Q: What does HSE give for LuTaO₄ (lutetium tantalate) (space group I4₁/amd)?
A: The computed Eg^dir is 5.954 eV and the optical transition energy (median) is 10.77 eV.

Q: What does rVV10 give for C₁₀H₁₈Br₂N₄S₂Sn (space group P1̄) (at 6 GPa) (remark: doubtful: the cell's symmetry or starting geometry may have kept it from a lower structure)?
A: The computed Eg^dir is 3.194 eV.

Q: What does HSE12s+SOC give for YTaN2O (space group P4mm) (at 10 GPa)?
A: The computed Eg^dir is 2.179 eV, the directionally averaged hole effective mass (harmonic mean) is 0.420 m_0, the Voigt–Reuss–Hill shear modulus is 74.86 GPa, the Young's modulus E in the Hill approximation is 200.7 GPa, the C11 is 375.0 GPa and the C12 is 163.5 GPa.
Measurements on YTaN2O (alloy, Pnma) at ambient pressure find a band gap of 2.1 eV (diffuse reflectance).

Q: What does HSE give for Hg₂Be₂SeTe₃ (space group P3m1) (biaxial ε∥ = +0.8%, (101̄0) plane)?
A: The computed Eg^dir is 0.356 eV.

Q: What does ωB97X give for Ba₂SeH₂ (space group I4/mmm) (uniaxial strain ε = -0.8% along [100])?
A: The computed Eg^dir is 7.605 eV.

Task: estimate the rev-vdW-DF2 result for ordered In₀.₅Al₀.₅S (space group Pnma).
Answer: computed Eg^dir 1.349 eV

Q: What does RS-DDH give for KMg₄PAs₂ (space group P4/mmm) (at 4 GPa)?
A: The computed Eg^dir is 1.659 eV.

Task: estimate the r²SCAN result for Cd3S2Se (space group P63mc).
Answer: computed Eg^dir 1.242 eV

Q: What does HSE give for Ca₃WO₆ (tricalcium tungstate) (space group P2₁/c) ((100) in-plane biaxial strain of +1.5%, no out-of-plane cell relaxation)?
A: The computed Eg^dir is 4.908 eV, the strain energy Es is 4.930 meV/atom and the ⟨σ∥⟩ (tension positive) is 4.298 GPa.

Q: What does DD-RSH-CAM give for SrCaCd4Al4N8 (space group P1)?
A: The computed Eg^dir is 1.817 eV.

Task: estimate the r²SCANh result for SnPt₂S₄Se₂ (space group P3m1) ((0001) in-plane biaxial strain of +1.5%, no out-of-plane cell relaxation).
Answer: computed Eg^dir 1.597 eV

Q: What does r²SCAN give for Cu2CdGeS2Se2 (space group C2)?
A: The computed Eg^dir is 0.446 eV.

Q: What does GGA-PBEsol give for InGa₃Al₂N₆ (space group R3)?
A: The computed Eg^dir is 1.985 eV.

Task: estimate the r²SCAN+D3(BJ) result for HfBr₂I₂ (space group Cmmm).
Answer: computed Eg^dir 1.387 eV

Task: estimate the ωB97X result for KInO₂ (space group R3̄m).
Answer: computed Eg^dir 6.804 eV

Q: What does r²SCAN+rVV10 give for Hf₂SnSe₆ (space group C2/m) (under +5.4% shear between [010] and [100])?
A: The computed Eg^dir is 0.981 eV.

Task: estimate the GW (G0W0 from r²SCAN) result for B₂SbAs (space group Cm).
Answer: computed Eg^dir 1.284 eV

Q: What does SCAN+rVV10 give for ScAsS4 (space group I-4)?
A: The computed Eg^dir is 1.645 eV.

Q: What does GGA-PBEsol give for beta-quartz silica?
A: The computed Eg^dir is 5.718 eV.
Measurements on SiO2 (P42/mnm) find an optical gap of 8.75 eV (single crystal, 290 K, optical absorption threshold).

Task: estimate the HSE06+D3 result for C₁₀H₈BrNO₂S (space group P1̄).
Answer: computed Eg^dir 4.777 eV

Q: What does PBE0 give for La₂O₃ (lanthana) (space group Pnma) (biaxial ε∥ = +1%, (100) plane)?
A: The computed Eg^dir is 4.815 eV.
Measurements on La2O3 (C-form, Ia-3) find an optical gap of 5.6 eV (film, onset of strong absorption, UV absorption edge).

Task: estimate the AM05 result for CaO₂ (calcium peroxide) (space group I4/mmm).
Answer: computed Eg^dir 3.023 eV

Task: estimate the r²SCAN result for Hf₂ZrSn₂Se₁₀ (space group P3̄m1).
Answer: computed Eg^dir 1.348 eV

Q: What does B3PW91 give for CsBe₄As₃ (space group P4/mmm) (uniaxial strain ε = -1.5% along [001])?
A: The computed Eg^dir is 1.787 eV.

Task: estimate the mBJ result for rocksaline MgWN₂ (biaxial ε∥ = +1%, (0001) plane).
Answer: computed Eg^dir 1.921 eV

Task: estimate the r²SCAN result for ScGa3Al3N7 (space group Cm) (-3% uniaxial strain along [010]).
Answer: computed Eg^dir 3.235 eV

Q: What does HSE give for TiSn₂S₆ (space group P3̄1m) (same cell size and shape as HfSn₂S₆)?
A: The computed Eg^dir is 1.143 eV.

Task: estimate the HSE06+D3(BJ) result for Sn₂Pt₂S₆TeSe (space group P1).
Answer: computed Eg^dir 1.420 eV and directionally averaged hole effective mass (harmonic mean) 0.451 m_0

Task: estimate the HSEsol result for MgCdAgInS₄ (space group Cm).
Answer: computed Eg^dir 1.430 eV and optical transition energy (median) 6.861 eV

Task: estimate the HSEsol result for a sheet of ScGeBiTe4.
Answer: computed Eg^dir 1.245 eV

Q: What does r²SCAN+D3(BJ) give for epsilon-tellurium tetraiodide (biaxial ε∥ = -1.2%, (001) plane)?
A: The computed Eg^dir is 1.794 eV.

Task: estimate the HSE12s result for C₈H₈Fe₂N₈O₄S₂ (space group P1̄) (at 0.5 GPa) (remark: doubtful: a label or description may not fit the structure that was computed).
Answer: computed Eg^dir 2.876 eV